First-principles data

## Co₄Hf₃Ni₄Zn₄Zr (space group P4̄3m, cubic)
LDA results
remark: doubtful: it includes the strain energy of another functional's geometry
enthalpy of mixing ΔH_mix from the F4̄3m end members ZrCoNiZn and HfCoNiZn: 0.312 meV atom⁻¹

## Bi₃Ca₂ (space group C2/m, monoclinic), (100) facet, 12.0 Å thick film
LDA results
remark: doubtful: it includes the strain energy of another functional's geometry
surface energy σ: 0.60 J/m^2

## Au₄Ca₃Ge₂ (space group C2/m, monoclinic), (001) facet, 15.9 Å thick film
PET-OMAD-S (machine-learned potential) results
surface energy σ: 0.58 J/m^2

## AsHgP (space group R3m, rhombohedral), (112̄0) facet, 20.3 Å thick film
mTASK results
remark: doubtful: the cells may differ in a second way, such as a distortion that only some of them made, so their differences needn't come from the stated change
E_vac − EF: 4.75 eV

## Al₃Ga₂N₅ (space group I4/mmm, tetragonal), (110) facet, 8.2 Å thick film
optPBE-vdW results
electron affinity: 3.38 eV

## half-Heusler AsHfRh
r²SCAN results
V/N: 18.4 Å^3/atom

## Al₅Cu₄GaSc₂ (space group Cmmm, orthorhombic)
r²SCAN results
enthalpy of formation: -0.38 eV/atom

## AlInSe₂ (space group C2/m, monoclinic)
SevenNet-0 (machine-learned potential) results
ω_max(Γ) of the simulation cell: 394.9 cm⁻¹

## O₆Ta₂Ti (space group P4₂/mnm, tetragonal)
PBEsol+DMFT results
theoretical band gap: 0.73 eV

## Ag₂ScY₃ (space group P4/mmm, tetragonal), (110) facet, 7.5 Å thick film
HSE results
theoretical band gap: 0.00 eV

## Br₄ClInK₄ (space group I4/m, tetragonal)
PET-OMAD-S (machine-learned potential) results
V/N: 34.1 Å^3/atom

## KHI2 (space group I4/mcm), (100) surface, 7.9 Å film
HSE12s results
ionization energy: 6.91 eV

## Br₆Cs₂IrLi (space group P3̄m1, trigonal), (112̄0) facet, 14.9 Å thick film
GGA-PBEsol results
ionization energy: 5.13 eV

## ThFe4P12 (space group Im-3), neutral P vacancy, 34-atom cell
r²SCAN results
net spin magnetic moment per cell: 1 Bohr magnetons
largest on-site spin moment: 0.302 Bohr magnetons

## LaO₃Ti (space group P1̄, triclinic), neutral La-site vacancy (V_La), 30-site supercell, all Δμ = 0 relative to the elemental phases
rev-vdW-DF2 results
remark: doubtful: it includes the strain energy of another functional's geometry
formation energy: 4.37 eV

## Co₂Sc₅ (space group C2/c, monoclinic)
GGA-PBEsol results
DOS near EF (about ±0.4 eV): 1.121 states/eV per atom

## CoCu (space group R3̄m, rhombohedral), (101̄1) facet, 8.5 Å thick film
PET-OMat-S (machine-learned potential) results
surface energy σ: 1.93 J/m^2

## Pt5Pd3 (space group P4/mmm), (110) surface, 5.9 Å film
HSE results
theoretical band gap: 0.00 eV

## Si₄TiV (space group F222, orthorhombic)
rMS-RPBEl results
remark: doubtful: it includes the strain energy of another functional's geometry
enthalpy of formation: -0.48 eV/atom

## Ag2Te3 (space group Immm)
MS-PBEl results
remark: doubtful: it includes the strain energy of another functional's geometry
enthalpy of formation: 0.01 eV/atom

## Ir₂Pt (space group I4/mmm, tetragonal), (100) facet, 6.8 Å thick film
GGA-PBEsol results
E_vac − EF: 5.11 eV

## AuBa₂F₂Te₂ (space group P4̄m2, tetragonal), neutral F-site vacancy (V_F) (site 1 of 2), 28-site supercell, all Δμ = 0 relative to the elemental phases
r²SCAN+SOC results
formation energy: 4.70 eV

## Ag₃AuHg₄S₄ (space group P1̄, triclinic)
GGA-PBEsol results
remark: doubtful: it relaxed to a cell whose proportions differ from the given one's by over 8%
electron band mass: 0.23 m_0

## KZnP (space group P63/mmc), (11-20) surface, 4.0 Å film
PBEsol+D3(BJ) results
ionization energy: 3.07 eV

## HfPdSi (space group Pnma, orthorhombic)
r²SCAN results
lattice parameter along the a axis: 6.563 Å
b-axis lattice constant: 3.870 Å
lattice constant c: 7.554 Å
experiment: a = 6.57, b = 3.874, c = 7.565 Å (diffraction, on the paper's own axes)

## CeCu₂Si₂, (100)-oriented film, thickness ≈ 8 Å, La substituted for the outermost Ce
HSE12s results
DOS near EF (about ±0.2 eV): 0.403 states/eV per atom

## CuK₅Sb₂ (space group R3̄m, rhombohedral)
r²SCAN results
V/N: 35.8 Å^3/atom

## Ti2ZrMoC4 (space group R3m), Lu substituting for Zr, 1 in 4
r²SCAN+SOC results
DOS near EF (about ±0.4 eV): 0.245 states/eV per atom

## CeClTe, (001)-oriented film, thickness ≈ 8 Å, O substituted for the outermost Te
GGA-PBEsol results
net magnetization: 0.33 Bohr magnetons per atom

## Au4InGa2 (space group R-3m), (10-11) surface, 10.9 Å film
r²SCAN+SOC results
DOS near EF (about ±0.2 eV): 0.326 states/eV per atom

## KO₂Y (space group P6₃/mmc, hexagonal), (112̄0) facet, 5.1 Å thick film
N12-SX results
theoretical min. direct gap: 2.538 eV

## Mo₄RhV₅ (space group P4/mmm, tetragonal), (110) facet, 6.4 Å thick film
GGA-PBEsol results
E_vac − EF: 4.81 eV